Calculated properties

optB86b-vdW gives 2H-NbS₂ (space group P6₃/mmc) a V/N of 19 Å^3/atom.
DFT (r2SCAN) gives EuHfZr₂N₄ (space group R3̄m) a V/N of 13 Å^3/atom.
DFT (r2SCAN) gives BaIrBiF (space group P4/nmm) a V/N of 23 Å^3/atom.
hybrid DFT (HSE06) predicts that LuAcO₃ (space group R3̄c) has a V/N of 15 Å^3/atom.
r2SCAN+rVV10 predicts that YAgZn₂Te₄ (space group P3m1) has a V/N of 30 Å^3/atom.
DFT (r2SCAN) gives MgNiZn2 (space group Fm-3m) a V/N of 14 Å^3/atom.
DFT (PBE) predicts that MoPt (space group Pmma) has a V/N of 15 Å^3/atom.
r2SCAN+U gives SrFe(SO4)2 (space group C2/m) a V/N of 13 Å^3/atom.
r2SCAN+rVV10 gives Cs₂WO₄ (space group Fd3̄m) a V/N of 22 Å^3/atom.
r2SCAN+rVV10 predicts that BiSc3O4Cl4 (space group Cmm2) has a V/N of 20 Å^3/atom.
r2SCAN+U predicts that SrMn₂OF₄ (space group I4₁/a) has a V/N of 14 Å^3/atom.
r2SCAN+rVV10 gives AlHSe (space group P3m1) a V/N of 21 Å^3/atom.
DFT (r2SCAN) predicts that EuTaCrB₆ (space group Imm2) has a V/N of 10 Å^3/atom.
r2SCAN+rVV10 gives GeH₃Cl (space group Cmc2₁) a V/N of 16 Å^3/atom.
DFT (r2SCAN) gives GaZrTe (space group I4/mmm) a V/N of 22 Å^3/atom.
DFT (r2SCAN) gives CsH₂PO₄ (space group P2₁) a V/N of 15 Å^3/atom. Experimentally, it has a volume of 14.64 Å³/atom (diffraction).
DFT (r2SCAN) gives FeGa₄N₅ (space group C2) a V/N of 11 Å^3/atom.
r2SCAN+rVV10 gives CsHg₂I₅ (space group R32) a V/N of 44 Å^3/atom.
r2SCANh predicts that TlInS₂ (space group Cm) has a V/N of 28 Å^3/atom. When TlInS2 (P63/mmc) is measured, the volume is 23.63 Å³/atom (diffraction).
DFT (r2SCAN) gives Ba₂BeWO₆ (space group Fm3̄m) a V/N of 12 Å^3/atom.
r2SCAN+U predicts that Tl₂VF₆ (space group C2/m) has a V/N of 16 Å^3/atom.
DFT (PBE) predicts that NbNiSi (space group Pnma) has a V/N of 14 Å^3/atom.
DFT (r2SCAN) predicts that Na₃Au(CO₃)₂ (space group C2/m) has a V/N of 14 Å^3/atom.
r2SCAN+rVV10 gives Ba₂Lu₂S₅ (space group Cmc2₁) a V/N of 27 Å^3/atom.
r2SCAN+rVV10 gives LuSI (space group Pmmn) a V/N of 32 Å^3/atom.
r2SCAN+U gives Fe₅O₆F₂ (space group C2) a V/N of 12 Å^3/atom.
PBE0 gives TlNiCl₃ (space group Pm3̄m) a V/N of 23 Å^3/atom.
DFT (r2SCAN) gives LiGaSnF₆ (space group Pc) a V/N of 14 Å^3/atom.
DFT (r2SCAN) predicts that Ba₂Pd₃Zn₁₄ (space group R3̄m) has a V/N of 18 Å^3/atom.
DFT (r2SCAN) predicts that ZrOs₂Si₂ (space group I4/mmm) has a V/N of 16 Å^3/atom.
r2SCAN+rVV10 gives Li2MgSnSe4 (space group I-4) a V/N of 25 Å^3/atom.
DFT (r2SCAN) gives Zr₂O (space group P312) a V/N of 16 Å^3/atom.